{"compound": "ZnTe", "space_group": "F-43m", "system": "+4.5% shear strain between [001] and [110]", "method": "MACE-MPA-0 (machine-learned potential)", "E(ε) − E(0) [meV/atom]": 5.408, "shear stress [GPa]": 1.284}
{"compound": "rhombohedral PtNi", "space_group": "No. 166", "method": "LDA", "average volume per atom [A^3/atom]": 12.7}
{"compound": "tetragonal YCuSi", "space_group": "No. 129", "method": "LDA", "electronic density of states near the Fermi level (within about 0.2 eV) [states/eV per atom]": 0.402}
{"compound": "LuTaO4", "space_group": "Cmcm", "method": "r2SCAN+D3(BJ)-ATM", "average volume per atom [A^3/atom]": 15.4, "expt.": "LuTaO4 (P2/c): volume 11.92 Å³/atom (diffraction)"}
{"compound": "rhombohedral LiSc2NbO6", "space_group": "No. 146", "method": "HSE06", "min. optical phonon freq. at Γ (imag. as negative) [cm-1]": 157.6}
{"compound": "CsBiN", "space_group": "C2/m", "method": "r2SCAN+SOC", "enthalpy of formation [eV per atom]": -0.34}
{"compound": "trigonal VMoAs2", "space_group": "No. 164", "method": "MACE-MPA-0 (machine-learned potential)", "elastic constant C44 [GPa]": 173.2, "Poisson's ratio (Hill)": 0.228, "polycrystalline longitudinal sound velocity [km s⁻¹]": 6.348, "polycrystalline transverse sound velocity [km s⁻¹]": 3.768, "θD from the mean sound velocity [K]": 496.7}
{"compound": "A15 V3Ir", "system": "+1.5% strain applied along the [001] axis", "method": "HSE06", "average volume per atom [A^3/atom]": 13.4, "expt.": "unstrained V3Ir (Pm-3n): volume 13.70 Å³/atom (diffraction)"}